First-principles data

1. ThNi2 (P6/mmm): r2SCAN+rVV10 ρ 10.81 g/cm³, cohesive energy (E_coh) 5.74 eV/atom, DOS at the Fermi level 1.081 per eV per atom
2. CdZnSnF6 (cadmium zinc tin fluoride) (P-42_1m): r2SCAN ρ 5.27 g/cm³, cohesive energy (E_coh) 3.67 eV/atom
3. +2% strained H2N-Si-O-Si(NH)-F surface dimer: PBE combined strain and steric hindrance energy 0.42 eV per dimer, ionisation energy 4.69 eV
4. intermetallic LiRhBi (P4/nmm): r2SCAN+rVV10 volume 18.9 Å^3/atom
5. h⁺ in HfSiO4 (zircon structure) at 0% and −3% strain: HSE with exact exchange tuned to Koopmans' condition for each design polaron binding energy 0.398 eV, hopping barrier 0.167 eV, vertical (optical) detrapping energy 1.87 eV, energy retained after loss of the hole 0.000 eV
6. CeCo2Ge2 (I4/mmm), no spin: r2SCAN ρ 8.35 g/cm³, cohesive energy (E_coh) 4.72 eV/atom, DOS at the Fermi level 0.994 per eV per atom
7. Y6Ag4Hg3O14 (yttrium silver mercury oxide) (P6_3/m): r2SCAN formation energy -2.25 eV/atom
8. H in Ca-doped Cu (100 ppm Ca, 155 °C): PBE migration barrier ΔEm 0.355 eV, trap binding energy 0.180 eV
9. SiC: 4H-SiC with 1 B and 1 N added, and 1 C removed, structure 94beb5: r2SCAN E_rel (start = 0) -3.13 eV
10. MgO: MgO with 1 B and 2 H added, and 1 Mg removed, in charge state +1, structure 3ee235: PBEsol E_rel (start = 0) -1.81 eV
11. RbBiO2 (rubidium bismuth oxide) (C2/c): r2SCAN+rVV10 magnetization M 0.00 Bohr magnetons per atom
12. ThTeF2 (P4/nmm): HSE06 calculated smallest direct gap 2.64 eV
13. Zr3CuPS4 (P2/m), element: Cu, temperature: 600, vacancies: 0: PET-MAD, by classical dynamics Ea for Cu diffusion (perfect crystal, uMLIP-MD) 0.24 eV
14. intermetallic NiCuZn (P2/m): r2SCAN formation energy -0.15 eV/atom
15. NaCl-type SrO: evGW0 from r2SCAN minimum direct band gap (evGW0) 6.00 eV; vs lab value: smallest direct gap 5.79 eV (at X, at an unstated temperature, by optical measurements, on a single crystal)
16. ThRu3Si2 (thorium ruthenium silicide) (P6/mmm), compare: mixture: PBE equilibrium volume V0 (GGA-PBE) 16.57 Å^3/atom, formation energy (DFT-PBE) -0.730 eV/atom
17. HgTiO3 (R-3c), (01-15) surface: band alignment in G0W0 (on r2SCAN's bands) E_vac − E_VBM at the G0W0 level 6.89 eV, electron affinity χ of the lowest-energy surface from G_0W_0 4.30 eV
18. Li2SiS3 (Cmc21): r2SCAN magnetization M 0.00 Bohr magnetons per atom
19. YBiCl6 (yttrium bismuth chloride) (R3), (0001) surface, against: GaAs: band alignment (HSE06, as a correction to r2SCAN+rVV10) E_CBM − E_CBM(GaAs) at the HSE06 level 0.53 eV, HSE06 VBO for holes coming from GaAs 3.17 eV, HSE06 limiting barrier height for carriers from GaAs 0.53 eV
20. YKSiS4 (P2_1): r2SCAN volume 24.8 Å^3/atom
21. ZrSiTe (I4/mmm): r2SCAN formation energy -0.83 eV/atom
22. WSe2:Nb ([Nb] = 10^20.55 cm⁻³, growth temperature 1100 °C, anion share 0.7): r2SCAN log₁₀ of the hole density in cm⁻³ 20.55, log₁₀ solid solubility (cm⁻³) 21.08, supersaturation in energy terms -0.359 eV
23. Ti2Rh (I4/mmm), (112) surface: PBE E_surf 2.25 J/m2
24. HoBiO3 (holmium bismuth oxide) (R3c): HSE06 (remark: 4f levels left out) calculated smallest direct gap 4.51 eV
25. GeO2, doped with 10^15.6 cm⁻³ Al, grown at 1100 °C with anion share 1 and 10^0 bar of hydrogen, annealed at 650 °C: HSE (33% exact exchange) with charged-cell correction (remark: hydrogen from H2 or its compound with the anion, whichever gives it the lower chemical potential) thermal ionisation energy of the acceptor 0.692 eV
26. Sc3CoC4 (scandium cobalt carbide) (Immm), (110) surface, no spin: r2SCAN E_surf 1.91 J/m2
27. ThPoO4 (P4/mmm): r2SCAN calculated band gap 1.38 eV
28. Hf5Ge3Si (Pnma): r2SCAN magnetization M 0.00 Bohr magnetons per atom
29. baddeleyite-type ScOF(100) surface: r2SCAN ionization energy 7.66 eV
30. HgCd2F6 (mercury cadmium fluoride) (P-3m1): HSE06 calculated smallest direct gap 3.97 eV
31. intermetallic ErNbRu2 (Fm-3m): PBEsol (remark: 4f moments left out) magnetization M 0.00 Bohr magnetons per atom
32. Nb5SiSb2(100) surface (I4/mcm): r2SCAN E_surf 1.55 J/m2